stannite CuZn2GaS4 by HSE → calculated band gap 2.69 eV
BiCoO3 (Pnma) by r2SCAN+U → calculated band gap 1.09 eV; vs expt.: BiCoO3 (tetragonal perovskite, P4mm): band gap = 1.7 eV (powder, soft X-ray emission and absorption)
Mg14HgFeSi8O32 (P-1) by r2SCAN+U → calculated band gap 2.65 eV
Cu3POSe3 (Cm) by an optimally tuned hybrid with spin-orbit coupling → calculated band gap 1.60 eV